Formula & Space group & Functional & Volume [Å3/atom] & measured \\
\hline
LiPO3 & R-3c & GGA-PBEsol & 10.6 & LiPO3 (P21/c): volume 11.91 Å³/atom (diffraction) \\